Y2S3 (R-3c) | HSE06 | calculated E_g (direct) 3.70 eV | calculated E_g (with SOC) 3.42 eV [observed: Y2S3 (monoclinic, P21/m): band gap 2.58 eV]
Ag2HgGeSe4 (#82) | HSE06 | calculated E_g (direct) 0.81 eV
La2MgTe3Se (#62) | HSE06 | calculated E_g (direct) 2.55 eV | calculated density 4.85 g cm⁻³ | energy above the convex hull of competing phases 76 meV atom⁻¹
KBaAgGeTe4 (#23) | HSE06 | calculated E_g (direct) 0.66 eV
AlVO4 (C2/m) | HSE06 | calculated E_g (direct) 3.90 eV
LiVO3·H2O (#11) | HSE06 | calculated E_g (direct) 4.37 eV
MgBe2Zn2Po5 (#5) | r2SCANh | calculated E_g (direct) 1.61 eV | calculated density 6.80 g cm⁻³ | energy above the convex hull of competing phases 22 meV atom⁻¹
SmTaON2 (P212121) | HSE06 (remark: 4f levels left out) | calculated E_g (direct) 2.42 eV
Rb2MgSnO4 (#82) | HSE06 | calculated E_g (direct) 4.36 eV | calculated E_g (with SOC) 4.35 eV
YPO4 (#14) | HSE06 | calculated E_g (direct) 7.63 eV | calculated E_g (with SOC) 7.62 eV [observed: YPO4 (I41/amd): optical gap 8.55 eV (powder, 7 K, exciton peak in VUV luminescence excitation spectrum)]
SrSiO3 (P-1) | HSE06 | calculated E_g (direct) 6.19 eV
MnTiF8 (#12) | HSE06 | calculated E_g (direct) 3.76 eV
BiRuO4 (#14) | HSE06 | calculated E_g (direct) 1.45 eV | calculated E_g (with SOC) 1.27 eV
Cs2HgSnS4 (#15) | r2SCAN+rVV10 | calculated E_g (direct) 1.69 eV
Si12B4C15 (#217) | HSE06 | calculated E_g (direct) 0.89 eV | calculated density 3.01 g cm⁻³ | energy above the convex hull of competing phases 74 meV atom⁻¹
orthorhombic InVO4 | HSE06 | calculated E_g (direct) 4.70 eV